According to LDA, a 2D sheet of NbSe2Cl2 has an electron affinity of 4.36 eV.

At the HISS level, Y4Po3Te (space group Pm-3m) shows a computed band gap of 0.00 eV.

At the HSE level, YRu2AsP (space group I4mm) (remark: doubtful: it includes the strain energy of another functional's geometry) shows a formation energy of -1.10 eV/atom.

At the PET-OMat-S (machine-learned potential) level, Ti4PtAl5 (space group P4/mmm) shows an elastic constant C44 of 104.8 GPa, a Poisson's ratio (Hill average) of 0.271, a longitudinal speed of sound in a polycrystal of 6.129 km/s, a transverse speed of sound in a polycrystal of 3.435 km/s and an elastic Debye temperature of 452.0 K.

According to HSE, scandium fluoride (space group P63/mmc) (remark: doubtful: it includes the strain energy of another functional's geometry) has a formation energy of -3.89 eV/atom. Experimentally, ScF3 (Pm-3m) has a formation enthalpy of -1648 kJ/mol (298 K).

According to PBEsol+D3, carbon dioxide-III (under uniaxial strain of +2.4% in the [100] direction, other dimensions fixed) has a hole mass (harmonic mean over directions) of 2.721 m_e.

At the r²SCAN level, MgHgZn3S5 (space group Imm2) shows a hole mass (harmonic mean over directions) of 0.516 m_e.

At the GGA-PBEsol level, cubic barium disilicide ((001)-plane biaxial strain: -1.5%) (remark: without LO-TO splitting) shows a highest zone-center phonon frequency of 381 cm-1. Experimentally, BaSi2 (orthorhombic, Pnma) has a highest zone-centre phonon of 486 cm⁻¹ (film, Raman microscopy).

According to GGA-PBEsol, Y3Pd2Hg4 (space group C2/m) has a formation energy of -0.65 eV/atom.

According to rev-vdW-DF2, rocksalt cadmium oxide ((001)-plane biaxial strain: -1%) has a volume of 13.2 Å³/atom. Experiment gives unstrained CdO (Fm-3m) a volume of 12.94 Å³/atom (diffraction).

At the HSE level, Rb2GeClBr5 (space group I4mm) ((001)-plane biaxial strain: +2.4%) shows a computed band gap of 2.27 eV.

At the r²SCAN level, CoNiAs (space group P-62m) shows a density of states within about 0.2 eV of the Fermi level of 0.639 states/eV per atom.